DFT results

Bi₂MnTe₄ (No. 166) by r2SCAN meta-GGA => bulk modulus 23 GPa
rutile NiF2 (P42/mnm) by LAK => cell length a 4.684 Å, lattice parameter c 3.104 Å; vs experiment: a = 4.65, c = 3.084 Å (diffraction)
chalcopyrite CuGaSe₂ by SCAN => bulk modulus 69 GPa; vs experiment: bulk modulus 71 GPa (chalcopyrite)
Cs₃Sb₂I₉ (No. 164), r2SCAN+rVV10 optimized structure by GLLB-SC => computed bandgap 2.22 eV; vs experiment: band gap 2.05 eV (layered perovskite)